First-principles data

Calculations on In6Te2Se7 [P31m] with DFT (PBE) yield an electron effective mass in the lightest direction of 0.10 mₑ, a largest principal value of the conduction-band effective mass tensor of 0.17 mₑ, a conduction-band density of states effective mass of 0.11 mₑ, an interband spacing to the next-higher band at the electron band edge of 1.66 eV, a minimum interband spacing to the next-higher band over near-edge electron states of 1.56 eV and an effective hole mass mh* along the direction of smallest mass of 1.14 mₑ.

Calculations on La2Au [Cmc21] with linear response in PBEsol yield an electron-phonon mass enhancement parameter λ of 0.64.

Calculations on Pb2(BO3)I [P321] with r2SCAN meta-GGA yield a crystal density of 6.24 g cm⁻³, an energy relative to competing phases of -33 meV/atom and an E_coh of 4.80 eV atom⁻¹.

In experiments on AlH3 (R-3c), the optical gap is 3.72 eV (powder, UV-vis diffuse reflectance absorption edge). Calculations on AlH3 [R-3c] with HSE06 hybrid DFT yield a calculated band gap of 3.5 eV.